1. Cs2FeCl6 in I4/mmm: r2SCAN+rVV10 V/N 28 Å^3/atom
2. hexagonal CsNiF3 in P6_3/mmc: r2SCAN+U V/N 18 Å^3/atom [experiment: volume 17.60 Å³/atom (diffraction)]
3. CaAl2Se4 in I422: r2SCAN+rVV10 ΔE_f -1.4 eV/atom
4. MgInGaTe4 in I-4, start: r²SCAN: GW (G0W0@r2SCAN) calculated energy band gap 2.6 eV
5. KMn2F6 in Fm-3m: PBE largest atomic magnetic moment 3.77 μB, spontaneous magnetization 0.79 T, Fermi-level spin polarization magnitude 100 %, magnetic energy difference ΔE = E_other − E_FM (lowest-energy other order) 16 meV per magnetic atom
6. CsPbBiF6 in Cmcm: r2SCAN total magnetic moment per atom 0.0 μ_B/atom
7. VRu3PtBe3 in R-3m: r2SCAN mass per unit volume 10.33 g/cc, E_coh per atom 5.47 eV/atom, total DOS at the Fermi energy 0.57 per eV per atom
8. PdF3 in P42nm: r2SCAN maximum spin polarization of the current over all directions 0.0 %, maximum altermagnetic spin splitting 0.00 eV, mean altermagnetic band splitting 0.000 eV, stabilization energy of the best altermagnetic state over the best non-altermagnetic state -16.9 meV per magnetic atom
9. B4O5F2 in Pnma: r2SCAN total magnetic moment per atom 0.0 μ_B/atom
10. Ba2InBS5 in Cm: r2SCAN V/N 27 Å^3/atom
11. periclase (MgO), spin-unpolarized: r2SCAN incompressibility 167 GPa [experiment: MgO (Fm-3m): bulk modulus 159.9 GPa (isothermal, acoustic)]
12. Gd3AgGa5 in R32: r2SCAN V/N 21 Å^3/atom
13. RbMnCl4 in Amm2: r2SCAN+U+rVV10 ΔE_f -1.6 eV/atom
14. Ni3Ge in I4/mmm: r2SCAN ΔE_f -0.2 eV/atom [experiment: Ni3Ge (Pm-3m): formation enthalpy -117 kJ/mol]
15. CoFe3Al2O8 in C2221: r2SCAN+U bipolar splitting 1.44 eV
16. Cs3Zn4Sb5O18 in C2/m: r2SCAN+rVV10 V/N 18 Å^3/atom